How well do first-principles methods describe CsCeP2S6 (P21/c)?

Volume: expt.: 26.08 Å³/atom (298 K, diffraction) | calculated: r2SCAN+rVV10 25.91 Å³/atom